Calculated properties

Calculations on VO2 (P63mc) with HSE06+D3(BJ) yield a formation energy of -2.30 eV per atom. As measured, VO2 (α) has a formation enthalpy of -2.466 eV/atom (298 K).

Calculations on CoPtNi2 (F222) with HISS (remark: doubtful: the cell isn't fully relaxed) yield a computed band gap of 0.00 eV.

Calculations on Sr4N2HCl (R-3m) with PBE0 yield a lowest optical phonon at the zone centre (negative if imaginary) of 42.03 cm⁻¹.

Calculations on Cs2AuAs (Cmcm) (at 4 GPa) with rSCAN yield a volume of 31.7 Å³ per atom.

With AM05, we obtain for B8 BaO (+2% biaxial strain in the (10-10) plane, other dimensions held) a lowest optical phonon at the zone centre (negative if imaginary) of 74.79 cm⁻¹.

With WC, we obtain for La2GaAl2Ge (P-6m2) a density of states within about 0.2 eV of the Fermi level of 0.440 states/eV per atom.

With HSEsol, we obtain for Al3In3P4As2 (P3m1) a computed smallest direct gap of 1.564 eV.

With DFT (r2SCAN), we obtain for MgTaNi2 (P4/mmm) an elastic Debye temperature of 336.2 K.

Calculations on NaLiBF5 (C2/c) with DFT (PBEsol) yield a mean electron effective mass of 0.66 electron masses.

Calculations on ZrAu2Al (Fm-3m) with DFT (r2SCAN) yield a volume of 18.1 Å³ per atom.

Calculations on ilmenite ZnSnO3 (+3.6% uniaxial strain along [0001]) with hybrid DFT (HSE06) yield a lattice constant a of 5.258 Å, a lattice constant c of 14.63 Å, a density of 6.603 g/cm³, a mean distance to the nearest neighbour of 2.038 Å, a shortest distance from O to its first shell of neighbours of 2.038 Å and a longest distance from O to its first shell of neighbours of 2.354 Å. Experimentally, unstrained ZnSnO3 (R-3) has a = 5.284, c = 14.091 Å (powder, X-ray diffraction).

Calculations on Ca2PF (Pmmn) (+2% biaxial strain in the (001) plane) with MACE-MPA-0 (machine-learned potential) (remark: without LO-TO splitting) yield a highest zone-center phonon frequency of 312 cm⁻¹.

Calculations on RuIr (P-6m2) with PET-OMat-S (machine-learned potential) yield a formation energy of -0.03 eV per atom.

With DFT (r2SCAN), we obtain for CsK2InCl6 (R3) a mean electron effective mass of 0.84 electron masses.

Calculations on TiZrSn2As2 (P4mm) with PET-MAD-S 1.6 (machine-learned potential) yield a bulk modulus of 102 GPa.

Calculations on Ba2H3Cl (P-3m1) with DFT (r2SCAN) yield a formation energy of -1.25 eV per atom.

Calculations on Ag2CuSiSSe3 (Cm) with PET-OMat-S (machine-learned potential) (remark: without LO-TO splitting) yield a highest zone-center phonon frequency of 445 cm⁻¹.

Calculations on VCo3Zn2 (P4/mmm) with SOGGA yield a formation energy of -0.13 eV per atom.

Calculations on Ta4Nb4NiPd3 (I4mm) (at 6 GPa) with hybrid DFT (HSE06) yield a computed band gap of 0.00 eV.

Calculations on NOIF4 (I4cm) (at 3 GPa) with r2SCAN+D3(BJ) yield a lowest optical phonon at the zone centre (negative if imaginary) of 63.24 cm⁻¹.

Calculations on InAsO2 (R-3m) (on the lattice of InScO2) with DFT (PBEsol) yield a lowest optical phonon at the zone centre (negative if imaginary) of 95.21 cm⁻¹.

Calculations on CsLiCdS2 (I-4m2) with hybrid DFT (HSE06) yield a volume of 26.2 Å³ per atom.

With hybrid DFT (HSE06), we obtain for Zr2W2C3 (Imm2) (on the lattice of Ti2W2C3) a computed band gap of 0.00 eV.

Calculations on Ba5Se4Te (I4/m) with WC yield a computed band gap of 1.76 eV.